Simulation summary

- VMo5Ge2 [P-4m2]: MACE-MPA-0 (machine-learned potential) volume 15.0 Å³/atom
- YIn2ScN4 [Pm]: RPA@r²SCAN E_form -0.86 eV atom⁻¹
- CoPdNi4 [P3m1], uniaxial [11-20] strain of -1.2%: PET-OMat-S (machine-learned potential) wavenumber of the lowest-lying optical phonon at the Brillouin zone centre (negative if imaginary) 63.30 cm^-1
- GeSeS [P2/m]: r²SCAN+D3(BJ) volume 21.4 Å³/atom
- Sn3S3Se2Te [P3m1]: optB88-vdW (remark: doubtful: it includes the strain energy of another functional's geometry) E_form -0.37 eV atom⁻¹
- ZrNbAl4 [F-43m]: HSE06 hybrid DFT calculated VBM–CBM gap 0.00 eV
- Ti2AlC [R3m]: rev-vdW-DF2 volume 13.9 Å³/atom
- CsLuS2O8 [P-3m1]: r2SCAN meta-GGA volume 18.1 Å³/atom
- GaB2N2P [P3m1], cell parameters taken from AlB2N2P: r²SCAN+D3(BJ) mean distance to the closest neighbouring atom 1.787 Å, mean first-shell distance at the Ga site 2.095 Å
- YSeH [P63/mmc]: DD-RSH-CAM calculated direct band gap 2.815 eV
- Zn2GaPN4 [I-4], +3% equibiaxial strain in (001), other strain components zero: DFT-LDA strain energy 24.65 meV per atom, avg. in-plane stress (+ = tension) 11.87 GPa
- Ag2In [Immm]: HSE06 hybrid DFT density of states within about 0.2 eV of the Fermi energy 0.272 states/eV per atom
- hexagonal BaBr2 [P-62m], -3% uniaxial strain along [1-100]: TM volume 32.9 Å³/atom [expt.: unstrained BaBr2 (Pnma): volume = 33.90 Å³/atom (diffraction)]
- In7PAs6 [R3m], +2% uniaxial strain along [11-20]: DFT (PBEsol) strain energy 2.462 meV per atom, σ (uniaxial, tension positive) 1.419 GPa
- RbSnInBr5Cl [P1]: HSE06 hybrid DFT (remark: doubtful: the cells may differ in a second way, such as a distortion that only some of them made, so their differences needn't come from the stated change) highest phonon frequency at q = 0 for the cell used in the calculation 241.3 cm^-1
- ordered Cd0.4Hg0.6Te [I-4m2]: SevenNet-l3i5 (machine-learned potential) (remark: without LO-TO splitting) highest-frequency Γ mode without LO–TO splitting 136 cm^-1
- ScSe2 [P-1]: DFT-LDA volume 22.5 Å³/atom
- WTlOBr4 [C2/m], +1.6% equibiaxial strain in (100), other strain components zero: rVV10 density of states within about 0.2 eV of the Fermi energy 0.925 states/eV per atom, avg. in-plane stress (+ = tension) 2.159 GPa
- In4NAs3 [R3m], -2.4% equibiaxial strain in (0001): PET-OMat-S (machine-learned potential) wavenumber of the lowest-lying optical phonon at the Brillouin zone centre (negative if imaginary) 31.73 cm^-1
- Rb2Li2OBr2 [I4/mmm]: HSE06 hybrid DFT volumetric mass density 3.477 g cm⁻³, mean distance to the closest neighbouring atom 2.606 Å, unit-cell edge length a 4.477 Å, c lattice constant 17.19 Å, average nearest-neighbor distance at the 2-coordinate Li site 2.238 Å
- Sr6InGa2Si3 [C2]: r2SCAN meta-GGA volume 30.3 Å³/atom
- HfNb2O7 [Pa-3], cell parameters taken from HfV2O7: HSE06 hybrid DFT calculated direct band gap 5.532 eV
- SnHfV2S8 [P2/m]: HSE06+D3(BJ) (remark: doubtful: the cell isn't fully relaxed) calculated VBM–CBM gap 0.00 eV
- LaTlSe2 [R-3m]: r2SCAN meta-GGA wavenumber of the lowest-lying optical phonon at the Brillouin zone centre (negative if imaginary) 40.37 cm^-1